Formula & Space group & Method & Result & measured \\
\hline
cesium vanadium trioxide & Pbcm, orthorhombic & LAK & energy of formation -2.61 eV per atom & - \\
α-WB & I41/amd & DFT-PBE & energy of formation -0.37 eV per atom & formation enthalpy = -63 kJ/mol, or -0.326 eV/atom (α, tetragonal Bg α-MoB-type, 298 K) \\
matlockite-type BaClF & P4/nmm & hybrid DFT (HSE06) & bulk modulus 43 GPa & bulk modulus = 44 GPa (single crystal, 298 K, ultrasonic pulse echo and Brillouin scattering) \\
Gd$_4$GaSbS$_9$ & Aea2, orthorhombic & B3LYP & calculated least direct gap 3.55 eV & band gap = 2.41 eV (orthorhombic) \\